DFT results

Ga2O3 in R-3 | r2SCAN meta-GGA (remark: without LO-TO splitting) | highest optical phonon frequency at Γ 691 1/cm; vs observed: Ga2O3 (C2/m): highest zone-centre phonon 767 cm⁻¹ (at room temperature, by Raman scattering, on a single crystal)
Cu$_{2}$CdSiSSe$_{3}$ in Cm, No. 8, uniaxial [100] strain of +0.8% | r2SCAN meta-GGA (remark: without LO-TO splitting) | highest optical phonon frequency at Γ 458 1/cm
ordered Hf$_{0.5}$Zr$_{0.5}$TaGe in I4mm, No. 107 | DFT (PBEsol) (remark: without LO-TO splitting) | highest optical phonon frequency at Γ 243 1/cm
Y$_{2}$Sc$_{2}$CAs$_{2}$ in I4/mmm, No. 139 | PET-OMAD-S (machine-learned potential) (remark: without LO-TO splitting) | highest optical phonon frequency at Γ 583 1/cm
Zn$_{2}$SiO$_{4}$ (zinc silicate) in I$\bar{4}$2m, No. 121 | SevenNet-0+D3(BJ) (machine-learned potential) (remark: without LO-TO splitting) | highest optical phonon frequency at Γ 875 1/cm
Cu2TlAlS4 in I-42m | r2SCAN meta-GGA (remark: without LO-TO splitting) | highest optical phonon frequency at Γ 453 1/cm
Pt$_{2}$Ge in P6$_{3}$/mmc, No. 194 | SevenNet-l3i5 (machine-learned potential) (remark: doubtful: it relaxed to a cell whose proportions differ from the given one's by over 8%; without LO-TO splitting) | highest optical phonon frequency at Γ 202 1/cm
MoRh$_{2}$Zn in P4/mmm, No. 123 | DFT (PBEsol) (remark: without LO-TO splitting) | highest optical phonon frequency at Γ 249 1/cm